DFT results

KCuO (I4/mmm); HSE06; calculated E_gap 2.84 eV
(113)-oriented B2 Mg3 N4 surface (C222); r2SCAN (remark: may be polar); γ_surf 1.00 J/m^2
BaCdOTe (R3m), (11-20) surface; r2SCAN; r2SCAN E_ads(H2, molecular) -0.08 eV
intermetallic CoGa (P2_13); PBEsol; atomic volume 11.9 Å³ per atom; vs measured: CoGa (Pm-3m): volume = 11.98 Å³/atom (diffraction)
PbTiO4 (P2/c); r2SCAN+rVV10; atomic volume 11.7 Å³ per atom
(001)-oriented Cs1 Hf16 Sb8 Si16 Te8 surface (C2/m); r2SCAN+rVV10; γ_surf 0.17 J/m^2
titanium gallium carbide (Ti4GaC2) (R-3m); r2SCAN; formation enthalpy -0.57 eV per atom
Tc3Si (Immm); r2SCAN; magnetic moment 0.00 μB/atom
calcite-type aluminum orthoborate; r2SCAN; calculated direct band gap 6.95 eV
HfB4O8 (Pnma); HSE06; calculated E_gap 5.84 eV
Ti3Cr2Tc2 (R-3m), (01-15) surface; r2SCAN; workfunction 3.71 eV
(100)-oriented B2 ruthenium monosilicide surface, slab: large; RPBE; E_ads(H) from RPBE 0.04 eV
Ni6Mo2Sb2O17 (P-1); r2SCAN+U+rVV10; calculated E_gap 2.33 eV
(100)-oriented Gd3 N1 Te3 surface (P2_1/c); r2SCAN+rVV10; γ_surf 0.78 J/m^2
Nb2O5 (niobium(V) oxide) (C2/c); r2SCAN; formation enthalpy -2.88 eV per atom; vs measured: Nb2O5 (phase not stated): formation enthalpy = -455.2 kcal/mol (298 K, combustion calorimetry)
As23 Gd1 Se24 Te12 (Cm); r2SCAN+rVV10; bulk modulus B0 28 GPa
α-Al2O3 (R-3c); r2SCAN; formation enthalpy -3.31 eV per atom; vs measured: formation enthalpy = -1675.7 kJ/mol (corundum, 298 K, internally consistent dataset, optimised value)
Bi2ZnTiMoO9 (C2), (001) surface; HSE06, as a correction to r2SCAN+rVV10; HSE06 ionisation potential (IP) 7.89 eV; HSE06 electron affinity of the most stable surface 4.73 eV
As1 Cl1 Li6 O5 (F-43m); r2SCAN; formation enthalpy -2.04 eV per atom
Al2 Ca3 O12 Si3 (Ia-3d); r2SCAN+U ΔSCF, scaled to measurement; lowest Ce³⁺ 4f–5d absorption energy 2.72 eV; Ce³⁺ 5d–4f emission energy 2.47 eV
manganese chromium oxide (MnCr3O6) (P2_1); r2SCAN+U; formation enthalpy -2.26 eV per atom
intermetallic TaW3 (Pm-3n); r2SCAN; density 18.23 g cm⁻³; energy above the convex hull of competing phases 222 meV/atom; E_coh per atom 7.84 eV per atom; density of states at the Fermi level 0.74 per eV per atom
Li2BiSbO6 (P2/c), (11-1) surface; r2SCAN; ionization potential 5.53 eV
TlAl7Cr7SnSb8O48 (P1); r2SCAN+U (remark: the magnetic order is undecided); magnetic moment 0.19 μB/atom
Ag2BeSiO4 (Pca21); r2SCAN; formation enthalpy -1.92 eV per atom
Rh2BiSb (P21/m); r2SCAN+rVV10; bulk modulus B0 137 GPa
Gd2Ge2O7 (gadolinium pyrogermanate) (P4_12_12); BEEF-vdW; formation enthalpy -2.58 eV per atom
vanadium rhenium boride (VRe4B3) (I4/mcm); PBEsol; atomic volume 10.8 Å³ per atom
intermetallic Mn5Al8 (I-43m); r2SCAN; bulk modulus B0 105 GPa
Ba1 O4 Si1 Sr1 (P2_12_12_1); an estimate of Ce³⁺'s light (r2SCAN+U ΔSCF and a learned potential's force constants); predicted Stokes shift ΔS of the Ce³⁺ activator 0.49 eV; predicted full width at half maximum of each of the two Ce³⁺ emission sub-bands at 300 K 274 meV
(110)-oriented Ce3 O16 P4 surface (P-1), on: cation; r2SCAN+U; adsorption energy of H2O at a cation site -0.91 eV; adsorption energy of NH3 at a cation site -1.08 eV; ΔΔE_ads(H2O − NH3) at a metal/metalloid ion site 0.17 eV
titanium tin oxide (Ti4SnO10) (P-1); r2SCANh; formation enthalpy -3.04 eV per atom